Relaxed structures from a DFT study of interstitial Au in C (Fd-3m)

They can include metastable forms and reference structures, such as a clean host or a free molecule. Learned potentials proposed many of the starting structures, and made any amorphous part.

A periodic cell (AuC128, net moment 1 μB), relaxed in r2SCAN with forces of up to 0.69 eV/Å left:
129
Lattice="7.1195 -7.1195 0 7.1195 0 7.1195 0 -7.1195 7.1195" pbc="T T T"
C 1.337 -0.447 1.338
C 6.679 -5.779 1.357
C 4.909 -3.997 1.363
C 3.127 -2.217 1.352
C 7.552 -8.435 2.238
C 5.757 -6.662 2.226
C 3.988 -4.883 2.247
C 2.214 -3.068 2.276
C 6.662 -7.569 3.095
C 4.833 -5.782 3.102
C 8.485 -5.785 3.107
C 3.1 -3.987 3.14
C 6.622 -3.998 3.109
C 1.334 -2.207 3.127
C 4.891 -2.221 3.121
C 3.15 -0.464 3.081
C 7.564 -10.215 4.027
C 9.346 -8.473 3.97
C 5.778 -8.447 4.019
C 3.972 -6.681 4.024
C 7.55 -6.701 3.962
C 2.213 -4.885 4.03
C 5.693 -4.918 3.962
C 3.983 -3.103 4.018
C 6.476 -5.962 4.715
C 10.488 -5.915 4.724
C 8.474 -7.604 4.814
C 6.683 -9.323 4.912
C 4.864 -7.584 4.917
C 3.096 -5.783 4.917
C 1.33 -3.991 4.916
C 4.837 -3.986 4.914
C 3.1 -2.213 4.899
C 6.604 -2.19 4.908
C 4.93 -0.458 4.887
C 9.194 -4.415 5.136
C 9.518 -6.787 5.509
Au 7.428 -4.523 5.603
C 7.567 -12.008 5.804
C 5.806 -10.22 5.804
C 9.333 -10.218 5.8
C 4.007 -8.461 5.802
C 7.586 -8.426 5.786
C 11.096 -8.422 5.791
C 2.215 -6.679 5.804
C 5.75 -6.687 5.779
C 3.974 -4.883 5.803
C 5.638 -3.008 5.85
C 8.966 -5.621 5.903
C 10.223 -7.535 6.643
C 6.687 -11.114 6.696
C 4.923 -9.329 6.697
C 8.451 -9.323 6.687
C 3.114 -7.568 6.685
C 6.704 -7.521 6.675
C 1.332 -5.783 6.693
C 4.877 -5.765 6.685
C 12.058 -5.791 6.695
C 3.092 -3.989 6.696
C 8.453 -2.249 6.686
C 4.8 -2.147 6.699
C 6.677 -0.448 6.694
C 10.343 -3.983 6.792
C 6.373 -3.764 6.911
C 8.392 -5.598 7.091
C 7.563 -13.793 7.58
C 5.802 -12.008 7.59
C 9.335 -12.007 7.581
C 4.059 -10.217 7.62
C 7.568 -10.22 7.582
C 11.074 -10.204 7.595
C 2.225 -8.463 7.569
C 5.813 -8.43 7.569
C 9.321 -8.419 7.57
C 12.865 -8.417 7.587
C 4.004 -6.67 7.567
C 11.096 -6.637 7.562
C 5.705 -4.851 7.633
C 7.508 -3.048 7.646
C 7.559 -6.648 7.654
C 9.352 -4.769 7.769
C 8.451 -11.117 8.476
C 6.681 -9.336 8.472
C 10.202 -9.321 8.48
C 4.913 -7.552 8.451
C 8.443 -7.562 8.502
C 11.981 -7.537 8.465
C 3.12 -5.78 8.454
C 6.651 -5.754 8.498
C 10.226 -5.754 8.513
C 4.847 -3.988 8.501
C 6.65 -2.169 8.503
C 8.44 -3.914 8.564
C 9.356 -13.801 9.331
C 11.138 -12.007 9.341
C 5.773 -10.234 9.347
C 4.017 -8.457 9.33
C 5.808 -6.661 9.343
C 7.566 -12.002 9.368
C 9.33 -10.238 9.377
C 12.888 -10.214 9.376
C 7.569 -8.468 9.383
C 11.102 -8.442 9.366
C 9.334 -6.672 9.386
C 7.553 -4.864 9.395
C 10.292 -11.126 10.206
C 4.954 -5.79 10.204
C 8.427 -9.387 10.3
C 12.012 -9.332 10.256
C 6.682 -7.563 10.251
C 10.21 -7.576 10.269
C 8.447 -5.775 10.268
C 6.673 -3.984 10.267
C 11.266 -13.862 11.032
C 9.575 -12.106 11.027
C 12.927 -12.011 11.136
C 7.406 -10.221 11.138
C 11.15 -10.235 11.136
C 5.777 -8.444 11.137
C 7.568 -6.678 11.147
C 9.329 -8.486 11.166
C 12.055 -11.12 12.031
C 10.266 -9.358 12.043
C 8.449 -7.578 12.04
C 6.689 -5.784 12.033
C 12.927 -13.804 12.917
C 11.234 -12.049 12.915
C 7.554 -8.47 12.917
C 9.501 -10.272 12.971

A periodic cell (AuC128, charge +2, net moment 1 μB), relaxed in r2SCAN with forces of up to 0.46 eV/Å left:
129
Lattice="7.1195 -7.1195 0 7.1195 0 7.1195 0 -7.1195 7.1195" pbc="T T T"
Au 6.466 -6.32 0.485
C 4.782 -3.937 1.325
C 3.096 -2.23 1.324
C 1.508 -0.479 1.412
C 7.569 -8.433 2.22
C 6.659 -5.226 2.165
C 3.945 -4.902 2.227
C 2.202 -3.12 2.217
C 5.792 -6.588 2.473
C 8.62 -5.883 3.135
C 6.444 -4.08 3.082
C 3.078 -4.013 3.117
C 1.327 -2.227 3.111
C 4.866 -2.239 3.103
C 6.691 -7.563 3.166
C 4.787 -5.792 3.21
C 3.201 -0.507 3.151
C 7.555 -10.237 3.999
C 5.782 -8.459 4.007
C 9.35 -8.474 4.01
C 3.943 -6.702 4.028
C 7.6 -6.688 4.018
C 2.201 -4.912 4.006
C 3.975 -3.129 4.008
C 5.668 -4.898 4.075
C 6.649 -2.305 4.829
C 4.854 -0.491 4.846
C 6.667 -9.34 4.88
C 4.881 -7.576 4.894
C 8.462 -7.58 4.904
C 3.096 -5.803 4.898
C 6.665 -5.789 4.893
C 10.227 -5.798 4.876
C 1.326 -4.013 4.893
C 4.852 -4.018 4.921
C 8.433 -4.046 4.853
C 3.092 -2.245 4.892
C 5.768 -10.204 5.745
C 7.561 -12.018 5.787
C 9.341 -10.247 5.783
C 3.995 -8.464 5.773
C 7.561 -8.469 5.783
C 11.097 -8.48 5.777
C 2.242 -6.696 5.781
C 5.785 -6.692 5.777
C 9.334 -6.686 5.78
C 4.003 -4.908 5.783
C 7.552 -4.911 5.771
C 5.762 -3.149 5.773
C 6.515 -0.698 6.465
C 6.64 -11.068 6.64
C 11.855 -5.731 6.607
C 3.174 -3.99 6.643
C 10.181 -3.999 6.646
C 8.447 -9.365 6.675
C 4.875 -9.341 6.657
C 3.132 -7.58 6.668
C 6.672 -7.583 6.668
C 10.206 -7.584 6.664
C 4.911 -5.799 6.665
C 8.439 -5.799 6.665
C 1.507 -5.743 6.671
C 6.671 -4.019 6.663
C 4.853 -2.284 6.659
C 8.442 -2.241 6.659
C 9.509 -11.947 7.513
C 5.577 -11.753 7.451
C 3.933 -10.209 7.537
C 12.842 -8.56 7.519
C 7.56 -10.264 7.569
C 11.131 -10.249 7.556
C 2.242 -8.47 7.554
C 5.784 -8.477 7.555
C 9.33 -8.473 7.561
C 4.047 -6.696 7.556
C 7.556 -6.694 7.556
C 11.048 -6.672 7.559
C 5.794 -4.907 7.557
C 9.311 -4.9 7.551
C 7.557 -3.124 7.552
C 8.243 -13.47 7.958
C 8.567 -11.153 8.397
C 10.235 -9.358 8.444
C 4.914 -7.591 8.449
C 8.438 -7.588 8.447
C 11.948 -7.588 8.448
C 6.677 -5.801 8.447
C 4.92 -4.008 8.448
C 8.437 -4.012 8.445
C 6.676 -2.228 8.435
C 6.66 -9.377 8.457
C 3.234 -5.797 8.464
C 10.185 -5.791 8.455
C 8.034 -12.412 9.032
C 11.177 -12.018 9.348
C 9.362 -10.256 9.33
C 5.69 -10.219 9.333
C 12.913 -10.231 9.338
C 4.019 -8.483 9.341
C 7.55 -8.488 9.333
C 5.796 -6.695 9.337
C 9.314 -6.694 9.341
C 7.555 -4.905 9.337
C 9.538 -13.888 9.439
C 11.104 -8.462 9.351
C 10.257 -11.137 10.223
C 8.432 -9.397 10.203
C 12.018 -9.343 10.224
C 6.672 -7.594 10.222
C 10.198 -7.588 10.233
C 4.921 -5.801 10.234
C 8.438 -5.801 10.227
C 6.676 -4.008 10.226
C 7.531 -10.335 11.041
C 11.143 -13.816 11.122
C 9.371 -12.037 11.111
C 12.91 -12.017 11.114
C 11.123 -10.234 11.106
C 5.769 -8.492 11.095
C 9.316 -8.488 11.112
C 7.559 -6.697 11.109
C 12.006 -11.12 11.988
C 10.22 -9.357 11.999
C 8.44 -7.586 12.003
C 6.676 -5.808 11.986
C 12.85 -13.847 12.773
C 11.056 -11.99 12.845
C 9.311 -10.245 12.872
C 7.562 -8.516 12.851

A periodic cell (AuC128, net moment 1 μB), relaxed in r2SCAN with forces of up to 0.79 eV/Å left:
129
Lattice="7.1195 -7.1195 0 7.1195 0 7.1195 0 -7.1195 7.1195" pbc="T T T"
C 6.716 -5.769 1.358
C 4.913 -3.988 1.367
C 3.127 -2.185 1.364
C 5.716 -6.716 2.233
C 2.217 -3.098 2.249
C 8.054 -7.751 2.25
C 4.013 -4.877 2.25
C 7.212 -8.741 2.37
C 6.278 -7.893 3.088
C 4.892 -5.774 3.141
C 3.127 -3.983 3.135
C 6.707 -3.969 3.132
C 4.921 -2.199 3.132
C 3.18 -0.391 3.116
C 1.316 -2.307 3.203
Au 7.564 -6.687 3.764
C 9.386 -8.466 4.038
C 4.005 -6.66 4.032
C 2.236 -4.873 4.025
C 5.781 -4.848 4.037
C 4.024 -3.09 4.018
C 7.552 -10.269 4.074
C 5.618 -8.553 4.106
C 4.868 -7.56 4.946
C 3.132 -5.758 4.907
C 10.262 -5.757 4.912
C 1.345 -3.999 4.93
C 4.903 -3.962 4.9
C 8.48 -3.968 4.914
C 3.157 -2.22 4.906
C 6.699 -2.195 4.915
C 4.923 -0.42 4.918
C 6.656 -9.361 4.953
C 6.591 -5.652 5.041
C 8.591 -7.677 5.06
C 7.582 -11.987 5.805
C 5.786 -10.236 5.836
C 9.363 -10.211 5.798
C 7.582 -8.459 5.834
C 4.008 -8.428 5.82
C 11.146 -8.432 5.798
C 9.375 -6.661 5.824
C 2.25 -6.64 5.793
C 5.783 -6.638 5.826
C 4.026 -4.864 5.791
C 7.568 -4.847 5.827
C 5.803 -3.083 5.798
C 6.691 -11.11 6.709
C 4.903 -9.327 6.711
C 8.464 -9.335 6.704
C 3.165 -7.53 6.673
C 6.693 -7.541 6.701
C 10.262 -7.54 6.702
C 4.921 -5.759 6.692
C 8.469 -5.765 6.696
C 12.032 -5.77 6.707
C 1.368 -5.722 6.663
C 3.145 -3.962 6.672
C 6.705 -3.967 6.7
C 10.246 -3.984 6.706
C 4.911 -2.197 6.681
C 8.471 -2.181 6.712
C 6.712 -0.424 6.707
C 7.617 -13.711 7.537
C 5.803 -12.003 7.6
C 9.394 -11.948 7.551
C 4.013 -10.214 7.602
C 7.587 -10.201 7.577
C 11.141 -10.204 7.576
C 2.295 -8.394 7.55
C 5.803 -8.432 7.587
C 9.354 -8.431 7.582
C 12.903 -8.447 7.577
C 7.583 -6.653 7.584
C 11.127 -6.662 7.58
C 4.068 -6.625 7.558
C 5.811 -4.87 7.581
C 9.354 -4.877 7.59
C 7.57 -3.101 7.585
C 1.605 -7.316 8.323
C 8.482 -11.053 8.432
C 11.982 -7.559 8.446
C 3.267 -5.676 8.411
C 6.599 -2.322 8.439
C 6.696 -9.318 8.473
C 10.24 -9.317 8.467
C 4.929 -7.534 8.469
C 8.469 -7.542 8.475
C 6.697 -5.766 8.473
C 10.245 -5.767 8.477
C 4.911 -3.994 8.469
C 8.462 -3.988 8.476
C 9.574 -13.59 9.257
C 7.637 -11.923 9.319
C 11.188 -11.957 9.351
C 12.858 -10.282 9.361
C 5.808 -10.21 9.365
C 9.366 -10.191 9.357
C 11.104 -8.451 9.366
C 4.037 -8.422 9.362
C 7.581 -8.43 9.366
C 9.353 -6.654 9.366
C 5.811 -6.65 9.365
C 7.575 -4.882 9.369
C 8.752 -12.622 10.065
C 10.289 -11.06 10.262
C 11.937 -9.4 10.286
C 8.473 -9.314 10.255
C 6.696 -7.541 10.256
C 10.237 -7.546 10.257
C 4.926 -5.759 10.255
C 8.47 -5.765 10.257
C 6.671 -4.017 10.266
C 11.158 -13.765 11.149
C 9.435 -11.915 11.122
C 7.586 -10.204 11.146
C 5.807 -8.429 11.146
C 7.58 -6.653 11.148
C 12.915 -12.008 11.158
C 11.11 -10.232 11.16
C 9.353 -8.43 11.152
C 10.237 -9.323 12.049
C 8.473 -7.537 12.037
C 6.695 -5.768 12.044
C 12.021 -11.117 12.05
C 12.927 -13.775 12.937
C 11.139 -12.001 12.938
C 9.353 -10.204 12.94
C 7.585 -8.426 12.931

A periodic cell (AuC128, net moment 3 μB), relaxed in r2SCAN with forces of up to 0.38 eV/Å left:
129
Lattice="7.1195 -7.1195 0 7.1195 0 7.1195 0 -7.1195 7.1195" pbc="T T T"
C 6.711 -5.772 1.339
C 4.907 -3.985 1.363
C 3.114 -2.182 1.368
C 5.729 -6.708 2.212
C 4.013 -4.878 2.248
C 8.115 -7.733 2.289
C 2.209 -3.102 2.256
C 7.277 -8.757 2.399
C 6.306 -7.864 3.034
C 4.899 -5.771 3.138
C 3.126 -3.984 3.134
C 6.7 -3.974 3.132
C 4.914 -2.2 3.132
C 3.165 -0.396 3.114
C 1.285 -2.335 3.216
Au 7.554 -6.672 3.829
C 9.381 -8.483 4.049
C 4.012 -6.658 4.028
C 2.237 -4.876 4.026
C 5.773 -4.843 4.043
C 4.021 -3.092 4.021
C 7.557 -10.29 4.091
C 5.662 -8.515 4.104
C 4.877 -7.55 4.946
C 3.135 -5.758 4.905
C 10.256 -5.768 4.912
C 1.346 -4.009 4.938
C 4.897 -3.957 4.901
C 8.469 -3.973 4.916
C 3.158 -2.226 4.907
C 6.696 -2.196 4.914
C 4.92 -0.423 4.917
C 6.667 -9.358 4.953
C 8.636 -7.723 5.087
C 6.57 -5.635 5.06
C 7.583 -11.988 5.803
C 5.785 -10.23 5.832
C 9.363 -10.215 5.801
C 7.591 -8.469 5.843
C 4.012 -8.426 5.816
C 11.147 -8.435 5.801
C 9.384 -6.675 5.833
C 2.25 -6.64 5.788
C 5.776 -6.631 5.838
C 4.025 -4.863 5.793
C 7.561 -4.841 5.84
C 5.803 -3.083 5.8
C 6.688 -11.109 6.705
C 4.901 -9.324 6.711
C 8.467 -9.343 6.714
C 3.162 -7.529 6.671
C 6.694 -7.542 6.699
C 10.269 -7.542 6.711
C 4.915 -5.758 6.699
C 8.467 -5.767 6.698
C 12.028 -5.769 6.7
C 1.365 -5.718 6.651
C 3.145 -3.961 6.673
C 6.703 -3.96 6.71
C 10.243 -3.983 6.704
C 4.916 -2.196 6.683
C 8.47 -2.18 6.709
C 6.712 -0.42 6.7
C 7.621 -13.705 7.517
C 9.392 -11.948 7.546
C 2.284 -8.388 7.55
C 5.796 -12 7.593
C 4.006 -10.209 7.6
C 7.583 -10.204 7.578
C 11.146 -10.203 7.576
C 5.802 -8.431 7.587
C 9.358 -8.434 7.588
C 12.915 -8.442 7.577
C 7.579 -6.655 7.587
C 11.129 -6.659 7.58
C 4.061 -6.624 7.56
C 5.808 -4.867 7.585
C 9.351 -4.878 7.588
C 7.573 -3.095 7.589
C 1.578 -7.295 8.301
C 8.48 -11.055 8.428
C 11.986 -7.554 8.437
C 3.262 -5.671 8.407
C 6.622 -2.302 8.445
C 6.691 -9.321 8.473
C 10.245 -9.32 8.469
C 4.922 -7.536 8.468
C 8.469 -7.542 8.476
C 6.694 -5.765 8.476
C 10.245 -5.765 8.475
C 4.915 -3.986 8.473
C 8.462 -3.989 8.477
C 9.564 -13.596 9.241
C 11.186 -11.957 9.348
C 7.617 -11.932 9.306
C 12.873 -10.269 9.36
C 5.802 -10.211 9.365
C 9.363 -10.195 9.356
C 4.027 -8.422 9.363
C 7.579 -8.431 9.364
C 11.111 -8.445 9.361
C 5.805 -6.652 9.364
C 9.356 -6.654 9.366
C 7.574 -4.882 9.37
C 8.726 -12.635 10.023
C 10.281 -11.07 10.252
C 11.96 -9.382 10.271
C 8.471 -9.316 10.254
C 6.693 -7.542 10.254
C 10.242 -7.545 10.256
C 4.921 -5.761 10.255
C 8.469 -5.766 10.256
C 6.672 -4.018 10.272
C 11.154 -13.771 11.145
C 9.406 -11.941 11.131
C 7.582 -10.206 11.144
C 5.803 -8.431 11.143
C 9.356 -8.432 11.148
C 7.579 -6.654 11.146
C 12.911 -12.009 11.156
C 11.115 -10.226 11.159
C 12.02 -11.115 12.047
C 10.24 -9.323 12.047
C 8.474 -7.538 12.033
C 6.692 -5.768 12.041
C 12.925 -13.776 12.932
C 11.133 -12 12.932
C 9.35 -10.205 12.937
C 7.585 -8.426 12.926

A periodic cell (AuC128, charge +1), relaxed in r2SCAN with forces of up to 0.59 eV/Å left:
129
Lattice="7.1195 -7.1195 0 7.1195 0 7.1195 0 -7.1195 7.1195" pbc="T T T"
C 1.567 -0.317 1.312
C 6.708 -5.777 1.369
C 4.927 -3.982 1.361
C 3.175 -2.195 1.353
C 6.887 -8.552 2.155
C 5.659 -6.626 2.204
C 4.011 -4.859 2.245
C 2.29 -3.09 2.248
C 8.119 -8.153 2.409
C 6.131 -7.789 3.001
C 4.868 -5.736 3.139
C 3.152 -3.978 3.134
C 6.711 -3.98 3.142
C 4.945 -2.201 3.137
C 3.23 -0.398 3.143
C 1.52 -2.191 3.18
Au 7.534 -6.809 3.789
C 7.586 -10.17 4
C 3.988 -6.645 4.03
C 2.24 -4.857 4.02
C 5.775 -4.844 4.038
C 4.05 -3.092 4.027
C 5.578 -8.526 4.069
C 9.51 -8.46 4.089
C 6.669 -9.314 4.902
C 4.846 -7.549 4.94
C 10.288 -5.753 4.92
C 3.121 -5.75 4.914
C 1.355 -3.962 4.904
C 4.909 -3.965 4.911
C 8.473 -3.98 4.92
C 3.21 -2.221 4.938
C 6.705 -2.199 4.923
C 4.947 -0.416 4.928
C 8.674 -7.654 5.047
C 6.584 -5.664 5.021
C 7.591 -11.979 5.804
C 5.805 -10.213 5.809
C 9.374 -10.207 5.799
C 4.003 -8.43 5.818
C 7.597 -8.434 5.813
C 11.164 -8.428 5.81
C 2.246 -6.644 5.806
C 5.77 -6.639 5.822
C 9.401 -6.645 5.825
C 4.021 -4.867 5.8
C 7.564 -4.856 5.82
C 5.806 -3.088 5.804
C 6.7 -11.101 6.696
C 4.921 -9.317 6.696
C 8.473 -9.33 6.695
C 3.158 -7.536 6.684
C 6.702 -7.528 6.689
C 10.265 -7.538 6.703
C 4.91 -5.765 6.699
C 8.473 -5.755 6.695
C 12.038 -5.759 6.703
C 1.366 -5.748 6.692
C 3.133 -3.977 6.681
C 6.703 -3.974 6.702
C 10.258 -3.975 6.703
C 4.895 -2.204 6.675
C 8.47 -2.182 6.721
C 6.708 -0.426 6.715
C 12.845 -8.421 7.539
C 7.622 -13.769 7.605
C 5.814 -11.995 7.593
C 9.384 -11.976 7.571
C 4.042 -10.209 7.587
C 7.59 -10.206 7.576
C 11.125 -10.216 7.575
C 2.305 -8.411 7.567
C 5.821 -8.428 7.578
C 9.352 -8.429 7.579
C 4.057 -6.64 7.569
C 7.586 -6.644 7.582
C 11.105 -6.638 7.567
C 5.8 -4.876 7.581
C 9.355 -4.857 7.588
C 7.565 -3.092 7.595
C 8.481 -11.078 8.448
C 11.935 -7.53 8.422
C 3.231 -5.719 8.433
C 6.51 -2.36 8.396
C 6.706 -9.319 8.471
C 10.225 -9.325 8.463
C 4.946 -7.533 8.466
C 8.469 -7.535 8.471
C 6.701 -5.754 8.471
C 10.236 -5.748 8.473
C 4.881 -4.016 8.467
C 8.473 -3.963 8.488
C 9.542 -13.669 9.305
C 7.628 -11.961 9.35
C 11.165 -11.985 9.357
C 12.818 -10.297 9.361
C 5.823 -10.213 9.366
C 9.356 -10.207 9.361
C 4.072 -8.424 9.363
C 7.587 -8.427 9.364
C 11.077 -8.446 9.355
C 5.824 -6.644 9.365
C 9.348 -6.642 9.364
C 7.583 -4.862 9.366
C 8.737 -12.706 10.115
C 6.688 -3.976 10.244
C 10.27 -11.087 10.255
C 11.904 -9.404 10.273
C 8.47 -9.318 10.257
C 6.707 -7.536 10.257
C 10.224 -7.537 10.255
C 4.944 -5.75 10.256
C 8.47 -5.75 10.256
C 9.419 -11.953 11.147
C 11.195 -13.756 11.157
C 12.935 -11.984 11.153
C 7.588 -10.209 11.151
C 11.091 -10.243 11.162
C 5.824 -8.427 11.15
C 9.348 -8.43 11.152
C 7.587 -6.644 11.15
C 12.033 -11.102 12.04
C 8.472 -7.535 12.043
C 6.706 -5.753 12.043
C 10.227 -9.326 12.051
C 12.941 -13.764 12.941
C 11.155 -11.986 12.935
C 9.349 -10.208 12.944
C 7.586 -8.427 12.939

A periodic cell (AuC128, charge +1, net moment 2 μB), relaxed in r2SCAN with forces of up to 0.60 eV/Å left:
129
Lattice="7.1195 -7.1195 0 7.1195 0 7.1195 0 -7.1195 7.1195" pbc="T T T"
C 1.555 -0.338 1.341
C 6.7 -5.774 1.363
C 4.925 -3.981 1.359
C 3.176 -2.197 1.355
C 6.888 -8.555 2.132
C 5.651 -6.606 2.2
C 4.008 -4.855 2.246
C 2.296 -3.091 2.254
C 8.121 -8.198 2.45
C 6.13 -7.774 2.938
C 4.862 -5.73 3.138
C 3.153 -3.98 3.135
C 6.707 -3.977 3.14
C 4.944 -2.201 3.138
C 1.547 -2.199 3.206
C 3.23 -0.399 3.15
Au 7.523 -6.819 3.824
C 7.606 -10.173 4.002
C 3.99 -6.643 4.031
C 2.243 -4.861 4.022
C 5.774 -4.842 4.035
C 4.051 -3.094 4.029
C 5.631 -8.491 4.077
C 9.523 -8.475 4.102
C 6.69 -9.315 4.901
C 4.857 -7.539 4.945
C 3.121 -5.753 4.919
C 10.282 -5.756 4.915
C 1.359 -3.968 4.91
C 4.909 -3.967 4.911
C 8.472 -3.975 4.92
C 3.216 -2.224 4.946
C 6.702 -2.198 4.921
C 4.945 -0.415 4.926
C 6.585 -5.649 5.03
C 8.673 -7.68 5.062
C 7.592 -11.984 5.807
C 5.809 -10.209 5.804
C 9.378 -10.213 5.805
C 4.007 -8.427 5.819
C 7.603 -8.445 5.825
C 11.16 -8.431 5.804
C 2.243 -6.649 5.81
C 5.773 -6.636 5.831
C 9.393 -6.644 5.826
C 4.021 -4.869 5.801
C 7.562 -4.847 5.826
C 5.8 -3.087 5.8
C 6.701 -11.1 6.694
C 4.924 -9.316 6.693
C 8.477 -9.337 6.705
C 3.154 -7.537 6.69
C 6.704 -7.531 6.695
C 10.263 -7.54 6.702
C 1.36 -5.76 6.701
C 4.909 -5.762 6.704
C 8.471 -5.751 6.698
C 12.037 -5.758 6.697
C 3.13 -3.984 6.685
C 6.7 -3.97 6.702
C 10.257 -3.972 6.702
C 4.879 -2.203 6.658
C 8.47 -2.184 6.718
C 6.698 -0.434 6.711
C 12.833 -8.447 7.511
C 7.611 -13.786 7.616
C 5.811 -11.992 7.587
C 9.38 -11.983 7.574
C 4.043 -10.208 7.585
C 7.591 -10.209 7.579
C 11.123 -10.218 7.572
C 2.299 -8.416 7.576
C 5.82 -8.428 7.581
C 9.354 -8.429 7.583
C 4.054 -6.641 7.574
C 7.586 -6.642 7.585
C 11.105 -6.636 7.565
C 5.8 -4.873 7.583
C 9.354 -4.853 7.59
C 7.559 -3.086 7.589
C 6.492 -2.334 8.347
C 8.48 -11.08 8.449
C 11.939 -7.537 8.411
C 3.223 -5.724 8.441
C 6.706 -9.319 8.472
C 10.229 -9.326 8.464
C 4.944 -7.533 8.47
C 8.47 -7.534 8.474
C 6.702 -5.751 8.474
C 10.237 -5.746 8.473
C 4.878 -4.015 8.466
C 8.47 -3.954 8.489
C 9.533 -13.683 9.306
C 7.614 -11.961 9.343
C 12.828 -10.287 9.342
C 11.162 -11.987 9.357
C 5.821 -10.211 9.364
C 9.355 -10.205 9.361
C 4.071 -8.425 9.366
C 7.587 -8.426 9.365
C 11.083 -8.442 9.352
C 5.824 -6.643 9.365
C 9.35 -6.64 9.364
C 7.585 -4.856 9.364
C 8.706 -12.71 10.099
C 6.696 -3.962 10.237
C 10.269 -11.086 10.251
C 11.93 -9.39 10.259
C 8.471 -9.317 10.257
C 6.707 -7.534 10.257
C 10.227 -7.537 10.255
C 4.946 -5.745 10.256
C 8.471 -5.749 10.256
C 9.404 -11.956 11.146
C 12.941 -11.974 11.148
C 7.587 -10.206 11.149
C 5.824 -8.426 11.149
C 7.588 -6.642 11.15
C 11.196 -13.754 11.156
C 11.103 -10.23 11.159
C 9.35 -8.428 11.152
C 12.036 -11.099 12.037
C 10.234 -9.321 12.048
C 8.471 -7.536 12.043
C 6.705 -5.751 12.041
C 12.941 -13.764 12.937
C 11.151 -11.983 12.931
C 9.353 -10.204 12.941
C 7.585 -8.427 12.936

A periodic cell (AuC128, charge -1), relaxed in r2SCAN with forces of up to 0.52 eV/Å left:
129
Lattice="7.1195 -7.1195 0 7.1195 0 7.1195 0 -7.1195 7.1195" pbc="T T T"
C 6.702 -5.763 1.346
C 4.91 -3.985 1.363
C 3.119 -2.183 1.367
C 5.718 -6.721 2.221
C 4.014 -4.878 2.248
C 8.019 -7.679 2.254
C 2.212 -3.101 2.255
C 7.257 -8.748 2.386
C 6.289 -7.875 3.064
C 4.9 -5.775 3.135
C 3.129 -3.983 3.134
C 6.704 -3.974 3.129
C 4.917 -2.201 3.131
C 3.168 -0.398 3.119
C 1.304 -2.317 3.211
Au 7.599 -6.719 3.787
C 9.382 -8.48 4.046
C 4.013 -6.661 4.029
C 2.237 -4.874 4.026
C 5.784 -4.852 4.04
C 4.026 -3.095 4.022
C 7.556 -10.275 4.08
C 5.641 -8.542 4.101
C 4.877 -7.56 4.944
C 3.135 -5.759 4.904
C 10.253 -5.763 4.913
C 1.346 -3.999 4.932
C 4.904 -3.964 4.898
C 8.479 -3.973 4.913
C 3.159 -2.226 4.906
C 6.698 -2.197 4.913
C 4.919 -0.422 4.918
C 6.662 -9.356 4.955
C 6.592 -5.649 5.032
C 8.599 -7.695 5.096
C 7.583 -11.982 5.801
C 5.788 -10.232 5.833
C 9.365 -10.214 5.803
C 7.592 -8.469 5.849
C 4.009 -8.425 5.819
C 11.146 -8.436 5.801
C 9.383 -6.68 5.838
C 2.25 -6.638 5.791
C 5.789 -6.637 5.822
C 4.026 -4.865 5.791
C 7.567 -4.85 5.826
C 5.804 -3.084 5.797
C 6.689 -11.106 6.705
C 4.901 -9.326 6.71
C 8.464 -9.343 6.715
C 3.16 -7.53 6.675
C 6.695 -7.544 6.7
C 10.269 -7.54 6.71
C 4.925 -5.76 6.689
C 8.471 -5.768 6.696
C 12.027 -5.767 6.702
C 1.364 -5.715 6.654
C 3.146 -3.964 6.675
C 6.706 -3.968 6.699
C 10.244 -3.985 6.705
C 4.917 -2.196 6.684
C 8.469 -2.18 6.711
C 6.711 -0.417 6.701
C 7.612 -13.696 7.521
C 5.798 -11.997 7.59
C 9.391 -11.948 7.551
C 4.008 -10.211 7.601
C 7.588 -10.204 7.578
C 11.145 -10.202 7.578
C 2.282 -8.39 7.556
C 5.801 -8.43 7.588
C 9.359 -8.435 7.587
C 12.911 -8.441 7.58
C 7.582 -6.655 7.586
C 11.129 -6.664 7.58
C 4.067 -6.623 7.555
C 5.811 -4.869 7.582
C 9.351 -4.877 7.59
C 7.569 -3.101 7.584
C 1.588 -7.298 8.315
C 8.475 -11.055 8.432
C 11.981 -7.553 8.442
C 3.264 -5.677 8.409
C 6.616 -2.311 8.445
C 6.694 -9.319 8.472
C 10.243 -9.319 8.473
C 4.923 -7.534 8.469
C 8.471 -7.545 8.476
C 6.695 -5.767 8.474
C 10.246 -5.767 8.474
C 4.915 -3.99 8.472
C 8.461 -3.988 8.477
C 9.563 -13.589 9.255
C 7.63 -11.93 9.315
C 11.185 -11.956 9.35
C 12.867 -10.272 9.363
C 5.806 -10.21 9.364
C 9.364 -10.196 9.358
C 4.031 -8.421 9.364
C 7.581 -8.432 9.366
C 11.111 -8.45 9.366
C 5.806 -6.651 9.366
C 9.355 -6.655 9.366
C 7.574 -4.883 9.37
C 8.736 -12.619 10.048
C 10.286 -11.064 10.265
C 11.95 -9.392 10.29
C 8.473 -9.317 10.255
C 6.694 -7.543 10.255
C 10.242 -7.546 10.256
C 4.92 -5.76 10.255
C 8.47 -5.766 10.257
C 6.671 -4.016 10.269
C 11.151 -13.769 11.148
C 9.424 -11.923 11.118
C 7.585 -10.207 11.144
C 5.803 -8.43 11.145
C 9.355 -8.431 11.149
C 7.579 -6.653 11.147
C 12.911 -12.009 11.157
C 11.112 -10.229 11.157
C 12.019 -11.114 12.049
C 10.24 -9.323 12.049
C 8.474 -7.537 12.035
C 6.693 -5.766 12.042
C 12.923 -13.773 12.933
C 11.135 -12.001 12.932
C 9.351 -10.205 12.938
C 7.584 -8.425 12.929
